Simulation summary

| formula | space group | method | remark | mean atomic volume [Å³ per atom] | measured |
|---|---|---|---|---|---|
| Y2AsTe | C2/m | r²SCAN | - | 27.0 | - |
| Zr2VCo3 | R-3m | optB88-vdW | - | 14.2 | - |
| AlIn3Ge4O14 | R-3m | HSE | - | 10.1 | - |
| RuSrTeO6 | P312 | GGA-PBEsol | - | 14.1 | - |
| InPt | Pm-3m | optB88-vdW | - | 18.5 | - |
| B2 ScPt | Pm-3m | PET-OMAD-S (machine-learned potential) | - | 17.3 | volume = 17.45 Å³/atom (diffraction) |
| GaAl2B2P3N2 | Imm2 | PET-MAD-S 1.6 (machine-learned potential) | - | 13.1 | - |
| GaPd2Ba | Pmmn | GGA-PBEsol | - | 22.8 | - |
| Cd5ZnSe6 | P31m | PET-MAD-S 1.6 (machine-learned potential) | - | 27.7 | - |
| WNbHf2C3 | P-1 | GGA-PBEsol | - | 12.7 | - |
| Ti6CrMn5 | Cmmm | r²SCAN | doubtful | 14.1 | - |
| AgAuPt7Pd2 | Cm | r²SCAN | - | 15.6 | - |
| Ga2Zn3MgP2N8 | P1 | PET-OMAD-S+D3(BJ) (machine-learned potential) | - | 10.5 | - |
| AgSb | P21/m | PET-OMat-S (machine-learned potential) | doubtful | 23.2 | - |
| CuBa2AsO | P21/m | HSE | - | 24.7 | - |
| RuVTe3 | R-3 | r²SCAN | - | 23.8 | - |
| Sn3Ga2Y4Ge | Cm | HSEsol | - | 23.8 | - |
| CuCr2V6Ti6 | Fmmm | GGA-PBEsol | - | 13.9 | - |
| LaRuIrGa2 | I-4m2 | MACE-MPA-0 (machine-learned potential) | - | 19.4 | - |
| Al3CuRh2 | P2/m | HSE | - | 13.2 | - |
| CrCoNi2 | P4/mmm | r²SCAN | doubtful | 10.9 | - |
| LaO (lanthanum monoxide) | I-43m | GGA-PBEsol | - | 25.3 | - |
| Ga10RhIr3Ba2 | Cm | r²SCAN | - | 20.3 | - |
| Fe3N2 | Pnma | r²SCAN | - | 9.0 | - |
| SrCsTeF | P4/nmm | LDA | - | 28.7 | - |
| Al2GaIn3N6 | C2 | HSE | - | 12.9 | - |
| PbAu3La4 | Pmm2 | GGA-PBEsol | - | 28.1 | - |
| Ni2Y7Se2 | Imm2 | GGA-PBEsol | - | 23.6 | - |
| URuSn | P-62m | GGA-PBEsol | - | 19.9 | - |
| W8Ta3Zr | P3m1 | HISS | - | 17.5 | - |
| ZnY3 | Cmmm | GGA-PBEsol | - | 26.5 | - |
| WGe2 (tungsten digermanide) | I4/mmm | r²SCAN | - | 15.1 | - |